orthorhombic AuPdV in Pmmn, #59, superlattice period 2 + 2 by SevenNet-l3i5 (machine-learned potential) => volume 15.5 Å³/atom
hexagonal LuY in P-6m2, #187, superlattice period 3 + 3 by r2SCAN => volume 31.3 Å³/atom
monoclinic BiSc<sub>3</sub>SbTe in P2/m, #10, superlattice period 1 + 1 by PBEsol => volume 25.0 Å³/atom
orthorhombic zirconium titanate in Pmn2<sub>1</sub>, #31, superlattice period 2 + 2 by PBEsol => volume 12.8 Å³/atom
hexagonal CrVTi<sub>10</sub> in P-62m, #189, superlattice period 2 + 2 by r2SCAN => volume 16.9 Å³/atom
AgAu in P4/nmm, 4 + 4 superlattice by SG4 => volume 16.9 Å³/atom
ZrSiO4 in I41/amd by SevenNet-l3i5 (machine-learned potential) => volume 11.3 Å³/atom; vs experimental value: volume 10.90 Å³/atom (diffraction)
monoclinic Pt<sub>6</sub>PdCoSi<sub>4</sub> in Pm, #6 by HSE06 => volume 14.1 Å³/atom